formula & space group & system & functional & remark & result & observed \\
\hline
CuAsO4 & C2/c & - & r2SCAN+rVV10 & - & density 4.31 g/cm³; energy above competing phases 87 meV/atom; cohesive energy 4.05 eV/atom & - \\
Cu2O3 & R-3c & (01-12) surface & r2SCAN+U & - & surface energy 1.09 J/m² & - \\
Th₃In₂C & Cmmm, no. 65 & (061) face & r²SCAN & - & surface energy 1.08 J/m² & - \\
BeGeAs₂ & I-42d, no. 122 & - & full matrix elements in PBEsol, on HSE06's bands & - & hole mobility from full matrix elements 750 cm²/(V s) & - \\
zinc-blende MgSe & F-43m & - & r2SCAN, for one domain at 0 K & - & size of the longitudinal piezoelectric coefficient d along c 0.0 pC/N & - \\
MgBe₂Te₃ & Cc, no. 9 & - & DD-r2SCANH with spin-orbit coupling & - & calculated band gap 2.92 eV & - \\
Ir3Ge7 & Im-3m & - & r²SCAN & - & net magnetic moment 0.00 μB per atom & - \\
thiospinel CuRh₂S₄ & - & - & r²SCAN & - & bulk modulus 120 GPa & - \\
CaAl₂Ge₂ & P-3m1, no. 164 & - & vdW-DF-cx & - & volume 21.2 Å³ per atom & volume 21.68 Å³/atom (293 K, diffraction) \\
Th3PN3 & R3m & - & r²SCAN & - & density 9.51 g/cm³; energy above competing phases -4 meV/atom; cohesive energy 6.93 eV/atom & - \\
Mg₂Sn₂As₃P & C2, no. 5 & - & strained cells' levels (r2SCAN, without spin-orbit coupling) & - & electrons' deformation potential 4.3 eV & - \\
CuIn₂PSe₂ & I-4m2, no. 119 & - & r2SCAN+rVV10 & - & formation energy -0.47 eV per atom & - \\
potassium tetrafluoroaluminate (KAlF₄) & P4/mbm, no. 127 & - & a fit to the RPA's screening (on r2SCAN's bands) & - & inverse range of the screening 1.50 Å⁻¹ & - \\
La3InTe6 & Pnnm & - & r²SCAN & - & net magnetic moment 0.00 μB per atom & - \\
Dy2O2Te & I4/mmm & - & HSE & 4f levels left out & calculated band gap 1.67 eV & - \\
Ra2CoO3 & Immm & - & HSE06, on the structure from r2SCAN+rVV10, of the electrons alone, at long wavelengths & - & birefringence 0.030; refractive index 2.080 & - \\